At the PBE+D3(BJ) level, a sheet of monoclinic InSe (C2/m) (3 layers) shows a computed Eg^dir of 1.423 eV. As measured, bulk InSe (rhombohedral, R3m) has a smallest direct gap of 1.35 eV.

At the WC level, Ba2ZnMoO6 (No. 225) shows a computed Eg^dir of 2.225 eV.

According to DFT-HSE06, the (100) β-LiGaO2 surface (5.4 Å film) has a computed Eg^dir of 5.045 eV. As measured, bulk LiGaO2 (orthorhombic, Pna21) has a band gap of 5.6 eV.

At the r2SCAN+rVV10 level, a nanosheet of BiSbSe3 (No. 160) (1 layer) shows a computed Eg^dir of 1.267 eV.

At the DFT-r2SCAN level, the (11-20) RbSbF6 surface (No. 148) (15.5 Å film) shows a computed Eg^dir of 6.239 eV.

According to DFT (LDA), a sheet of MoO2Br2 (Cc) (2 layers) has a computed Eg^dir of 0.955 eV.

According to LAK, a (110)-oriented film of AlAs (about 8 Å thick, with Sb for the outermost As) has a computed Eg^dir of 1.332 eV.

According to HSE06@PBE, In2PBr (No. 31) has a computed Eg^dir of 1.716 eV.

According to DFT-PBE, the (001) A-La2O3 surface (12.1 Å film) has a computed Eg^dir of 4.119 eV. As measured, La2O3 (C-form, Ia-3) has an optical gap of 5.6 eV (film, onset of strong absorption, UV absorption edge).

At the DFT-HSE06 level, the (11-20) BaHfN2 surface (No. 160) (5.5 Å film) shows a computed Eg^dir of 0.983 eV. In the lab, bulk BaHfN2 (P4/nmm) shows a smallest direct gap of 2.18 eV (298 K, diffuse reflectance).

At the HSE03 level, the (001) tetragonal scheelite BiVO4 surface (5.8 Å film) shows a computed Eg^dir of 3.770 eV.

According to HSE06@PBE, the (100) KAuS surface (No. 63) (6.3 Å film) has a computed Eg^dir of 3.067 eV.